DFT results

formula & symmetry & case & functional & mean atomic volume [Å^3/atom] & lab value \\
\hline
Ta2Nb3C5 & C2/m & - & PET-OMat-S (machine-learned potential) & 11.4 & - \\
cubic tin ditelluride & Fd$\bar{3}$m, cubic & -1.5% biaxial strain in the (001) plane & PET-MAD-S 1.6 (machine-learned potential) & 33.2 & - \\
tetragonal BaO2 & I4/mmm & - & DFT-PBE & 17.7 & volume 16.33 Å³/atom (diffraction) \\
orthorhombic SnGeSi$_2$Se$_8$ & Imm2, orthorhombic & - & SevenNet-l3i5 (machine-learned potential) & 24.2 & - \\